Within PBE+D3(BJ), S2 Ta1 (space group P-3m1) (in the unit cell of HfS2) is found to have an elastic modulus C13 of -0.70 GPa, an elastic modulus C33 of 25.45 GPa, an elastic modulus C44 of 15.03 GPa and a Poisson's ratio (Voigt–Reuss–Hill average) of 0.088.
Within GGA-PBEsol, ordered Sn0.5Si0.5C (space group P3m1) (P3m1 atomic arrangement with 12% mixed pairs) is found to have a configurational energy relative to the ordered P3m1 structure containing 25% unlike pairs of 6.371 meV atom⁻¹.
Within GGA-PBEsol, ordered LiCl0.5Br0.5 (space group P3m1) (-1% (0001) biaxial strain) is found to have a total energy per atom referenced to zero strain of 0.470 meV atom⁻¹ and an average in-plane normal stress (+ tensile, − compressive) of -0.342 GPa.
Ga6 La1 (space group P4/nbm) was studied in MACE-MPA-0 (machine-learned potential), where its ΔHf equals -0.38 eV/atom.
O1 Zn1 (space group P42/mnm) was studied in BLYP, where its volume equals 13.2 Å^3/atom. When O1 Zn1 (P63mc) is measured, the volume is 11.80 Å³/atom (diffraction).
SiO2 (space group P6222) (-1.5% biaxial strain in the (10-10) plane) was studied in non-SCC DFTB (tight binding), where its lowest zone-centre optic mode frequency (negative when imaginary) equals -85.19 cm^-1.
Within DFT-LDA, SnBr4 (space group P21/c) (+2.25% shear strain between [010] and [001]) is found to have a computed band gap Eg of 2.31 eV.
Within EAM (force field), L11 CuPt (space group R-3m) is found to have a volume of 12.8 Å^3/atom.
Within GGA-PBE, hexagonal BaTiO3 (space group P63/mmc) (-1% biaxial strain in the (0001) plane) is found to have a computed band gap Eg of 1.87 eV. As measured, unstrained BaTiO3 (tetragonal perovskite) has a band gap of 3.2 eV (approximate value).
As1 O8 Ta1 Y2 (space group Cm) (in the unit cell of Y2TaPO8) was studied in HSEsol, where its computed band gap Eg equals 4.54 eV.
Within DFT-LDA, Al1 O3 Ti1 (space group R3c) is found to have a ρ of 4.412 g/cm^3, a ⟨dNN⟩ of 1.885 Å, an a-axis length of 4.922 Å, a c-axis lattice parameter of 13.22 Å and a mean distance d_avg of the 6 nearest atoms from the Al site of 1.916 Å.
Within GGA-PBE, Hg1 S2 Se2 Zn3 (space group Cm) is found to have a mh* (harmonic average over directions) of 0.255 m_0.
Within PBE+SOC, Al2 Ga1 Sb3 (space group P3m1) (+1.6% (10-10) biaxial strain) is found to have a volume of 30.8 Å^3/atom.
Within DFT-LDA, B2 ScRu (space group Pm-3m) ((111) biaxial strain, ε∥ = +3%, ε⊥ = 0) (remark: without LO-TO splitting) is found to have a highest phonon wavenumber at q = 0 (without LO–TO splitting) of 210 cm^-1.
Within GGA-PBE, ordered Zr0.5Ti0.5Si (space group Cmmm) is found to have a ΔHf of -0.51 eV/atom.
Within B3LYP, Ba1 O7 Sn1 Ti2 (space group Imma) is found to have a computed band gap Eg of 2.98 eV.
Within GGA-PBE, ordered In0.25Sc0.75N (space group P4/mmm) (in the unit cell of YSc3N4) is found to have a ⟨dNN⟩ of 2.262 Å and a mean distance d_avg of the 6 nearest atoms from the In site of 2.344 Å.
Within r²SCAN, ThGa (space group Pnma) (+0.75% uniaxial strain along [001]) is found to have an electronic density of states near the Fermi level (within about 0.4 eV) of 0.825 states/eV per atom, a total energy per atom referenced to zero strain of 0.474 meV atom⁻¹ and a uniaxial stress (tension positive) of 0.878 GPa.
orthorhombic GeS (+2% [010] uniaxial strain) was studied in rev-vdW-DF2, where its volume equals 20.8 Å^3/atom. Experimentally, unstrained GeS (Pnma) has a volume of 20.54 Å³/atom (diffraction).
Within PBE+D3(BJ), S2 Ti1 (space group P-3m1) is found to have a volume of 17.9 Å^3/atom. Experiment gives it a volume of 19.14 Å³/atom (diffraction).
Within GGA-PBEsol, ordered ZnS0.5Se0.5 (space group P3m1) is found to have an average electron effective mass of 0.14 m_0.
Within PET-OMAD-S (machine-learned potential), In3AsSb2 (space group P3m1) is found to have a polycrystalline shear modulus in the Voigt-Reuss-Hill approximation of 20.50 GPa, a polycrystalline Young's modulus (Hill) of 53.34 GPa, an elastic modulus C11 of 72.64 GPa, an elastic modulus C12 of 33.45 GPa, an elastic modulus C13 of 25.96 GPa and an elastic modulus C33 of 85.91 GPa.
Within GGA-PBEsol, MgTi2O4 (space group Fd-3m) (-1% biaxial strain in the (001) plane) is found to have an electronic density of states near the Fermi level (within about 0.4 eV) of 0.563 states/eV per atom, a spin polarisation in the vicinity of the Fermi level of 5.49 % and a largest local magnetic moment (spin contribution) of 0.108 μB.
Al5 As5 P1 Sb1 (space group Cm) was studied in r²SCAN (remark: doubtful), where its mh* (harmonic average over directions) equals 0.876 m_0.
Within PET-OMAD-S (machine-learned potential), C2 Hf3 N3 Zr2 (space group Cm) is found to have a ΔHf of -1.63 eV/atom.
cubic KNbO3 was studied in SevenNet-0 (machine-learned potential), where its relative energy vs. the R3m polymorph equals 10.73 meV atom⁻¹.
CdZnO2 (space group P3m1) (+4.5% shear strain between [0001] and [1-100]) was studied in r²SCAN (remark: doubtful: it includes the strain energy of another functional's geometry), where its total energy per atom referenced to zero strain equals 1.825 meV atom⁻¹.
Ca2 O6 Pb1 Sn1 (space group Fm-3m) was studied in r2SCAN+rVV10 (remark: doubtful: it includes the strain energy of another functional's geometry), where its ΔHf equals -2.07 eV/atom.
Fe7Co (space group Im-3m) (+2% biaxial strain in the (001) plane) was studied in SevenNet-l3i5 (machine-learned potential), where its volume equals 11.8 Å^3/atom.
Within GGA-PBE, Nb4C3Si MAX phase (-2% [0001] uniaxial strain) (remark: doubtful) is found to have an electronic density of states near the Fermi level (within about 0.4 eV) of 0.368 states/eV per atom.
Within r²SCAN, ordered Mg0.2Zn0.8O (space group P3m1) (P3m1 atomic arrangement with 20% mixed pairs) is found to have a volume of 11.9 Å^3/atom.
Within PET-MAD-S 1.6 (machine-learned potential), Hg6 S2 Se3 Te1 (space group P3m1) is found to have a volume of 29.4 Å^3/atom.